PbSrZr2O6 [Amm2] was studied in PBEsol (remark: doubtful), where its mean electron effective mass equals 0.92 m_e. Within r²SCAN, ScInGe [F-43m] (on the lattice of ScAuGe) is found to have a density of states within about 0.2 eV of the Fermi level of 0.703 states/eV per atom and a mean Fermi velocity of 5.055 10⁵ m/s. Cd5Zn5S2Te8 [Cm] (biaxial ε_∥ = +1%, (100) plane) was studied in PBEsol, where its lattice constant a equals 35.36 Å, its lattice constant b equals 4.384 Å, its lattice constant c equals 7.602 Å, its density equals 5.576 g/cm³, its mean distance to the nearest neighbour equals 2.608 Å and its shortest distance from Cd to its first shell of neighbours equals 2.513 Å. Within PET-OMat-S (machine-learned potential), WMoO6 [P4cc] (biaxial ε_∥ = -2%, (110) plane) is found to have an energy relative to the unstrained cell of 9.416 meV/atom and a mean in-plane stress, positive in tension of -5.947 GPa. CoPt7Si8 [Pm] was studied in PBE, where its density equals 11.50 g/cm³, its mean distance to the nearest neighbour equals 2.394 Å, its lattice constant a equals 5.554 Å, its lattice constant b equals 7.179 Å, its lattice constant c equals 5.971 Å and its β of the conventional cell equals 90.33 °. SrPbF4 [R-3m] was studied in SevenNet-l3i5 (machine-learned potential), where its shear modulus (Hill average) equals 28.73 GPa, its Young's modulus (Hill average) equals 75.29 GPa, its elastic constant C11 equals 102.5 GPa, its elastic constant C12 equals 46.01 GPa, its elastic constant C13 equals 48.94 GPa and its elastic constant C33 equals 102.8 GPa. CaF2-type nickel disilicide (uniaxial strain ∥ [001]: +2.4%) was studied in GFN1-xTB (tight binding) (remark: without LO-TO splitting), where its highest zone-center phonon frequency equals 202 cm-1. In experiments on AlCu (η2, C2/m), the formation enthalpy is -39.9 kJ/mol. Within PBE, AlCu [Pm-3m] is found to have a formation energy of -0.15 eV/atom. In experiments on ZrO2 (phase not stated), the formation enthalpy is -1090 kJ/mol, or -3.78 eV/atom (298 K). Within RPBE, ZrO2 [P42/nmc] (remark: doubtful: it includes the strain energy of another functional's geometry) is found to have a formation energy of -3.18 eV/atom. Within PBEsol, Ca6ZnCoTi2O12 [R32] is found to have a formation energy of -2.75 eV/atom. In2AlN2P [Pm] was studied in PBE, where its computed band gap equals 0.00 eV. In the lab, LaNiO3 (R-3c) at ambient pressure shows a volume of 11.25 Å³/atom (diffraction). LaNiO3 [Pm-3m] (at p = 3 GPa) was studied in PBEsol, where its volume equals 10.7 Å³/atom. GaAl2Sb3 [P3m1] was studied in WC, where its volume equals 29.5 Å³/atom. Within PBE, CrVO4-type iron orthovanadate (cell parameters taken from FePO4) (remark: doubtful: the average over energy may be far from the value at the Fermi level itself, and can even change the other way) is found to have a density of states within about 0.4 eV of the Fermi level of 0.419 states/eV per atom and a spin polarisation near the Fermi level of -33.22 %. In the lab, CrSi (P213) shows a band gap of 0 eV (metallic, no gap). Within LDA, chromium monosilicide [P213] is found to have a computed band gap of 0.00 eV. Sn2S3Se [P3m1] (biaxial ε_∥ = +1.5%, (11-20) plane) was studied in PET-OMat-S+D3(BJ) (machine-learned potential), where its volume equals 24.0 Å³/atom. Within PBEsol+D3(BJ), InGaPSb [Pmm2] is found to have a volume of 26.1 Å³/atom. TiTaMoAl9 [Fmm2] was studied in RPBE, where its density of states within about 0.4 eV of the Fermi level equals 0.263 states/eV per atom. Hg6SeTe5 [Cmmm] was studied in PBEsol, where its density of states within about 0.4 eV of the Fermi level equals 0.490 states/eV per atom. A 2D slab of diantimony trisulfide was studied in HSE06, where its ionization energy equals 6.28 eV. CdIn4As4O [R3m] was studied in PBE, where its lowest optical phonon at the zone centre (negative if imaginary) equals -35.91 cm⁻¹. Experiment gives Zn3P2O8 (C2/c) a = 8.14, b = 5.63, c = 15.04 Å (on the paper's own axes). Experiment gives unstrained Zn3P2O8 (monoclinic, C2/c) a density of 3.83 g/cm³. Within PBE, Zn3P2O8 [C2/c] (+2.4% uniaxial strain along [010]) is found to have a lattice constant a of 8.276 Å, a lattice constant b of 5.799 Å, a lattice constant c of 15.42 Å, a density of 3.574 g/cm³, a mean distance to the nearest neighbour of 1.638 Å and a shortest distance from Zn to its first shell of neighbours of 1.923 Å. Sr2HfZrO6 [I4/m] (-0.8% biaxial strain in the (001) plane) was studied in MACE-MPA-0 (machine-learned potential), where its volume equals 14.0 Å³/atom. Within PBEsol, GeSi3 [P-4m2] (biaxial ε_∥ = -3%, (001) plane) is found to have a lowest optical phonon at the zone centre (negative if imaginary) of 106.8 cm⁻¹.